First-principles data

compound	space group	case	functional	remark	computed band gap [eV]	experimental value
rhombohedral WSSe	R3m	-	rev-vdW-DF2	-	0.92	WSSe (R3m): optical gap = 1.84 eV (film, 1 layer, photoluminescence band centre)
rhombohedral Cu2In2AuSb	R-3m	-	optPBE-vdW	-	0.00	-
rhombohedral Al2Ga3N4P	R3m	(10-10)-plane biaxial strain: +0.5%	optB88-vdW	-	0.00	-
epsilon-InSe	P-6m2	-1.2% biaxial strain in the (0001) plane	HSE06+D3(BJ)	-	1.41	unstrained InSe (P-6m2): band gap = 1.31 eV (4 K, near-band-edge photoluminescence peak)
In4BAs4Sb	R3m	-	MGGAC	-	0.44	-
hexagonal InGaTi4	P-6m2	-	LAK	-	0.00	-
tetragonal TeO2	P42/mbc	-	GLLB-SC	-	5.69	TeO2 (α, P41212): optical gap = 3.75 eV
monoclinic PtHfSr2O6	C2/m	+3% biaxial (001) strain at constant perpendicular cell length	r2SCAN meta-GGA	-	1.97	-
cubic SnPtLi2	F-43m	-	HISS	-	0.00	-
BiGaWO6	P312	-	r2SCAN meta-GGA	-	1.93	-
triclinic Al2Sr2Si2P3N3	P1	-	r²SCANh	-	2.53	-
hexagonal Al2CuAgO4	P-6m2	(0001)-plane biaxial strain: -2.4%	r2SCAN meta-GGA	-	1.21	-
pyrite-type SiO2	-	-	DFT (PBEsol)	-	4.38	SiO2 (phase not stated): band gap = 9.0 eV (indirect)
tetragonal CdMgGe2P4	I-4	in the MgCdSi2P4 lattice	HISS	-	2.21	-
rock-salt GaN	Fm-3m	-1% biaxial strain in the (111) plane	HSE06 hybrid DFT	-	2.03	unstrained GaN (hexagonal, P63mc): band gap = 3.36 eV (300 K)
MgIn5O8	F-43m	-	r²SCAN+D4	-	0.00	-
tetragonal Na2KCsS2	P4mm	-	r²SCAN0	-	4.33	-
tetragonal ScFrO2	I-42d	-	DFT (PBEsol)	-	3.29	-
rhombohedral AuAg3TeSe	R3	(0001)-plane biaxial strain: -0.8%	HSE06 hybrid DFT	-	0.95	-
monoclinic SrO2	C2/c	-	HSE06 hybrid DFT	-	4.91	-
orthorhombic TiTaSi2	Pmn21	-	HISS	-	0.00	-
Li2MgHgF6	R3	+3% uniaxial strain along [0001], other dimensions held	M06-2X	-	8.55	-
orthorhombic Pb5Ge2Si3	Imm2	in the Sn5Ge2Si3 lattice	HSE06 hybrid DFT	-	0.00	-
monoclinic PtSn2S4Se2	C2/m	(100)-plane biaxial strain: -1%	vdW-DF-cx	-	0.57	-
orthorhombic TaIn2AsO8	Cmmm	in the Ga2TaAsO8 lattice	HISS	-	4.59	-
ZrNbV4	F-43m	+1% uniaxial strain along [111]	optB88-vdW	-	0.00	-
tetragonal CoPtNi2	P4/mmm	-	HSE06 hybrid DFT	doubtful: the cell isn't fully relaxed	0.00	-
rhombohedral ScAg3Cl6	R-3	-	HSE06 hybrid DFT	-	4.31	-
rhombohedral NaICl2	R-3m	-	HSE03	-	3.25	-
tetragonal In2MgGeN4	I-42m	-	HSE12	-	2.40	-
rhombohedral GeIn2S2Te2	R3m	in the SnIn2S2Te2 lattice	HSE06 hybrid DFT	-	0.00	-
tetragonal Cs2PoI6	I4/m	(001)-plane biaxial strain: +1.5%	BLYP+D3	-	1.18	-